Simulation summary

Sr4PdCuZn2 [P-6m2] by PET-OMat-S (machine-learned potential) -> mean atomic volume 34 Å^3/atom
Ga4SbAs3 [Cm] by r²SCAN -> mean atomic volume 24 Å^3/atom
zinc sulfide [P63mc], P = 10 GPa by Stillinger-Weber (force field) -> mean atomic volume 18 Å^3/atom [experimental value: ZnS (16-layer polytype, P63mc) at ambient pressure: volume 19.78 Å³/atom (diffraction)]
Sn3GeSe8 [P-3m1] by LDA -> mean atomic volume 24 Å^3/atom
C4H3OsO4P [Cc] by r²SCAN+D3(BJ) -> mean atomic volume 14 Å^3/atom
K2CdSiTe4 [Fmm2], +0.75% biaxial strain in the (010) plane by r²SCAN -> mean atomic volume 34 Å^3/atom
Pt2Al3 [P-3m1], uniaxially strained by -2.4% along [0001] by HSE -> mean atomic volume 16 Å^3/atom
ZrSnS4 [C2/m] by r²SCAN+D3(BJ) -> mean atomic volume 23 Å^3/atom
Mg8SnSi3O16 [Pm] by r²SCAN -> mean atomic volume 11 Å^3/atom
MnO [R-3m] by r²SCAN -> mean atomic volume 11 Å^3/atom [experimental value: MnO (Fm-3m): volume 10.96 Å³/atom (diffraction)]
SrMgSi [Pnma], uniaxially strained by -1% along [100] by HSE -> mean atomic volume 25 Å^3/atom
2H-LiTaS2, uniaxially strained by -1% along [1-100] by GGA-PBEsol -> mean atomic volume 15 Å^3/atom
AgHg2GaS4 [I-42m] by PET-MAD-S 1.6 (machine-learned potential) -> mean atomic volume 24 Å^3/atom
InGa6As7 [R3m] by r²SCAN -> mean atomic volume 24 Å^3/atom
AgAlSnO4 [I-4] by MACE-MPA-0 (machine-learned potential) -> mean atomic volume 17 Å^3/atom
ScMn2Al4 [I4/mmm] by r²SCAN+rVV10 -> mean atomic volume 15 Å^3/atom
Ca2Pd6Ga [C2/m], uniaxially strained by +2% along [100] by r²SCAN -> mean atomic volume 18 Å^3/atom
FePd8 [I4/mmm] by EAM (force field) -> mean atomic volume 14 Å^3/atom
MnNiTe2O8 [P-3m1] by HSE12s (remark: doubtful: the run may have ended in a false, metastable or unconverged electronic or spin state) -> mean atomic volume 13 Å^3/atom
Ba2N6BrF [Pm] by HSE -> mean atomic volume 20 Å^3/atom
YScZn6 [P4/mmm] by r²SCAN -> mean atomic volume 18 Å^3/atom
Ta3SnGe5 [C2] by r²SCAN -> mean atomic volume 17 Å^3/atom
C16F8I2 [P21/c] by PET-MAD-S 1.6+D3(BJ) (machine-learned potential) -> mean atomic volume 15 Å^3/atom [experimental value: volume 15.33 Å³/atom (123 K, diffraction)]
Cd8SeS3Te4 [Pm] by GGA-PBEsol -> mean atomic volume 30 Å^3/atom
Nb2CoNiSi4 [Pm] by HSE -> mean atomic volume 13 Å^3/atom
Pb2MgZnSe4 [Pm] by HSE -> mean atomic volume 31 Å^3/atom
Ta4CoNi [Cccm] by GGA-PBEsol -> mean atomic volume 15 Å^3/atom
C3H12GaN [R3m], at 4 GPa by r²SCAN+D3(BJ) -> mean atomic volume 7 Å^3/atom [experimental value: C3H12GaN (R3m) at ambient pressure: volume 9.78 Å³/atom (150 K, diffraction)]
CsTlCu2Br4 [I222] by r²SCAN -> mean atomic volume 35 Å^3/atom
Sc8ZrN6 [R-3], at 1.5 GPa by HSE12s -> mean atomic volume 14 Å^3/atom
Mg2Au2Ga [Fdd2] by LDA -> mean atomic volume 18 Å^3/atom
BaZnSn3 [I4mm] by SevenNet-l3i5 (machine-learned potential) -> mean atomic volume 30 Å^3/atom